DFT results

crystal & space group & system & experiment & theory & remark & result \\
\hline
cubic intermetallic TiAg & Pm-3m & - & - & DFT (r2SCAN) & without LO-TO splitting & highest zone-center phonon frequency 186 cm-1 \\
RbYIn2F6 & R3 & at 1.5 GPa & - & DFT (PBEsol) & - & lowest optical phonon at the zone centre (negative if imaginary) 38.11 cm⁻¹ \\
zinc-blende indium phosphide & - & - & volume = 25.27 Å³/atom (diffraction) & WC & - & volume 25 Å³/atom \\
MnCuAl & P4/nmm & - & - & SevenNet-0 (machine-learned potential) & - & volume 12 Å³/atom \\
rhombohedral Sn$_4$PbSi$_3$ (tin lead silicide) & R3m & - & - & DFT (r2SCAN) & - & formation energy 0.2 eV/atom \\
cubic intermetallic Hf$_2$MnRu & Fm-3m & same cell size and shape as Ta$_2$MnRu & - & PET-OMat-S (machine-learned potential) & - & lowest optical phonon at the zone centre (negative if imaginary) 173.1 cm⁻¹ \\
LuVO4 & Cmcm & - & - & GAM & doubtful: it includes the strain energy of another functional's geometry & formation energy -2.6 eV/atom \\
rock-salt niobium carbide & - & +2% equibiaxial strain in (110), other strain components zero & - & DFT (PBEsol) & - & density of states within about 0.2 eV of the Fermi level 0.377 states/eV per atom; mean Fermi velocity 7.850 10⁵ m/s; Drude plasma energy (mean over directions) 7.320 eV; resistivity times mean free path, ρλ (mean over directions) 7.335 10⁻¹⁶ Ω m²; energy relative to the unstrained cell 20.12 meV/atom; mean in-plane stress, positive in tension 13.92 GPa \\
hexagonal intermetallic ZrNiAgAl & P-6m2 & - & - & DFT (PBEsol) & - & elastic constant C33 262.2 GPa; elastic constant C44 55.85 GPa; Poisson's ratio (Hill average) 0.310; longitudinal speed of sound in a polycrystal 5.523 km/s; transverse speed of sound in a polycrystal 2.897 km/s; elastic Debye temperature 381.4 K \\
tetragonal ordered Sc$_{0.5}$In$_{0.5}$N & I4$_1$/amd & - & - & DFT (r2SCAN) & - & lattice constant a 4.604 Å; lattice constant c 9.136 Å; density 6.440 g/cm³; mean distance to the nearest neighbour 2.249 Å; shortest distance from In to its first shell of neighbours 2.303 Å; longest distance from In to its first shell of neighbours 2.337 Å \\
cubic intermetallic VRuRhZn & F-43m & - & - & hybrid DFT (HSE06) & without LO-TO splitting & highest zone-center phonon frequency 246 cm-1 \\
rhombohedral ordered ZnS$_{0.5}$Te$_{0.5}$ & R3m & shear strain of +5.4% between the [0001] and [1-100] directions & - & r²SCAN+rVV10 & - & energy relative to the unstrained cell 5.431 meV/atom; shear stress 1.383 GPa \\
ω-iron & P6/mmm & - & Fe (phase not stated): saturation moment per atom = 2.2 μB (300 K, bulk value) & BLYP & - & net magnetic moment 2.5 μB/atom \\
orthorhombic BaHfRhP$_2$ (barium hafnium rhodium phosphide) & F222 & - & - & DFT (r2SCAN) & - & density of states within about 0.4 eV of the Fermi level 0.382 states/eV per atom; highest zone-centre vibration of the computed cell 350.3 cm⁻¹ \\
orthorhombic intermetallic Zr$_6$Ta$_3$Ir$_2$Rh & Cmmm & - & - & DFT (LDA) & - & density of states within about 0.4 eV of the Fermi level 0.903 states/eV per atom \\
orthorhombic intermetallic ScTiFe$_2$Re$_2$ & Imm2 & - & - & DFT (PBEsol) & - & volume 15 Å³/atom \\
monoclinic CsKCd$_2$SPo$_2$ & Cm & - & - & mBJ & - & mean electron effective mass 0.25 m_e \\
InGaS2Se & Cmc21 & - & - & r²SCAN+D3(BJ) & - & lattice constant a 3.846 Å; lattice constant b 19.53 Å; lattice constant c 6.212 Å; density 4.663 g/cm³; mean distance to the nearest neighbour 2.352 Å; shortest distance from S to its first shell of neighbours 2.230 Å \\
orthorhombic bromine pentafluoride (BrF$_5$) & Cmc2$_1$ & at p = 1.5 GPa & - & r²SCAN+D3(BJ) & - & longest distance from F to its first shell of neighbours 1.833 Å; change in volume -8.370 % \\
triclinic silver(II) sulfate (AgSO$_4$) & P-1 & (010)-plane biaxial strain: +1.5% & - & WC & - & volume 14 Å³/atom \\
orthorhombic LaRuGeSi$_2$ & Fmm2 & - & - & DFT (PBEsol) & - & calculated band gap 0.0 eV \\
WAlSe4 & C2/m & - & - & GAM & - & lowest optical phonon at the zone centre (negative if imaginary) 47.17 cm⁻¹ \\
monoclinic intermetallic TaAu$_5$ & C2/m & at p = 12 GPa & - & MS1 & - & volume 16 Å³/atom \\
HgMg3TeSe3 & R3m & - & - & MS0 & - & energy of mixing from HgMg3Se4 and HgMg3Te4 in the P-43m structure 13.14 meV/atom \\
cubic intermetallic ZrIr$_2$In & Fm-3m & - & - & DFT (r2SCAN) & - & calculated band gap 0.0 eV \\
rhombohedral LuTeF & R-3m & - & - & DFT (r2SCAN) & - & formation energy -2.7 eV/atom \\
rhombohedral Ti$_2$Cu$_2$C (titanium copper carbide) & R-3m & - & - & PBEsol+DMFT & - & calculated band gap 0.0 eV \\
wurtzite boron phosphide & - & uniaxial [11-20] strain of +1.6% & - & DFT (PBEsol) & - & energy relative to the unstrained cell 3.563 meV/atom; uniaxial stress, positive in tension 6.158 GPa \\
monoclinic GaAl$_2$InPAs$_3$ & Pm & - & - & SevenNet-l3i5+D3(BJ) (machine-learned potential) & - & energy of mixing from GaAl3PAs3 and GaIn3PAs3 in the Pmm2 structure 6.001 meV/atom \\
monoclinic ordered PtSi$_{0.25}$Ge$_{0.75}$ & Pm & - & - & r²SCAN+SOC & - & formation energy -0.5 eV/atom \\
rock-salt cadmium oxide & - & uniaxial [001] strain of -0.8% & unstrained CdO (Fm-3m): volume = 12.94 Å³/atom (diffraction) & DFT (r2SCAN) & - & volume 13 Å³/atom \\
Cs3RbTe2 & P-4m2 & - & - & PET-MAD-S 1.6 (machine-learned potential) & - & volume 58 Å³/atom \\